- MnCrF6 [R-3]: r2SCAN+rVV10 computed band gap Eg 0.0 eV
- ZnO [P3m1]: DD-RSH-CAM computed band gap Eg 3.2 eV; vs measured: ZnO (wurtzite, P63mc): band gap 3.37 eV
- tetragonal MoB, +3% strain along [001], no Poisson relaxation: PBEsol computed band gap Eg 0.0 eV; vs measured: unstrained MoB (α, I41/amd): band gap 0 eV (metallic, no gap)
- CdZrN2 [I41/amd], +0.5% uniaxial strain along [001]: HSE06 computed band gap Eg 1.5 eV
- Ba2Cu4Sn3Bi [P-4m2], +1% isotropic strain within the (100) plane: HSE06 computed band gap Eg 0.0 eV
- Mn3Al2Si [Cmmm]: HSEsol computed band gap Eg 0.0 eV
- zircon-type ScVO4 [I41/amd], -3.6% uniaxial strain along [001]: AM05 computed band gap Eg 2.8 eV; vs measured: unstrained ScVO4 (I41/amd): optical gap 3.49 eV (77 K, lowest band of the luminescence excitation spectrum)
- MoPSb [Cmc21]: r²SCAN computed band gap Eg 0.0 eV
- Pt2FeNi [Imm2]: HSEsol computed band gap Eg 0.0 eV
- Sc2SeTe2 [R-3m], +2.4% biaxial strain in the (0001) plane, other dimensions held: sX-LDA computed band gap Eg 0.8 eV
- Al5N3PAs [R3m], at 15 GPa: HSE06 computed band gap Eg 0.0 eV
- Ni2CoCuIn2 [P3m1], on the lattice of Ni2AgCuIn2: PBEsol computed band gap Eg 0.0 eV